r²SCAN+rVV10 run on Sb8O8BrCl3F4 (P1) finished: shear modulus = 12 GPa, Young's modulus = 31 GPa
r²SCAN+rVV10 run on NaAlS2 (Pbca) finished: computed band gap = 4.2 eV
phonons alone in PBEsol, at 300 K, with spin-orbit coupling run on K3Tc4O12 (Im-3m) finished: phonon-limited resistivity at 300 K, with spin-orbit coupling = 6.10 μΩ cm, mean free path of electrons at 300 K, with spin-orbit coupling = 18.7 nm
HSE06 run on Ac4Si3 (I-43d) finished: volume = 33 Å³ per atom
r2SCAN run on YOF(010) (P2/c) finished: surface energy = 1.1 J/m²
r2SCAN run on CsY6Bi2Te5 (P3m1) finished: volume = 33 Å³ per atom
phonons at Γ and the response to a field (r²SCAN+rVV10) run on BaCdZnSb2 (Pnma), temperature: 600, bands: hse06, carriers: electrons, doping: 19 finished: static permittivity, as AMSET was given it = 26.5, polar phonon's effective energy = 14 meV
r²SCAN+rVV10 run on beta-Li3VO4 finished: volume = 10 Å³ per atom; vs experiment: volume = 10.65 Å³/atom (diffraction)
r²SCAN+rVV10 run on CoIr2SeS3(0001) (R-3m) finished: surface energy = 1.2 J/m²
r2SCAN run on Be8Al2SiO11(BO3)F (R3m) finished: volume = 8 Å³ per atom
HSE06 run on Hg(NH2)Br (Pmma) finished: computed least direct gap = 3.53 eV
HSE06 with spin-orbit coupling where it matters, at 300 K run on OsAs4 (P2_1/c), carriers: electrons finished: density-of-states mass of the electrons in HSE06 = 0.35 mₑ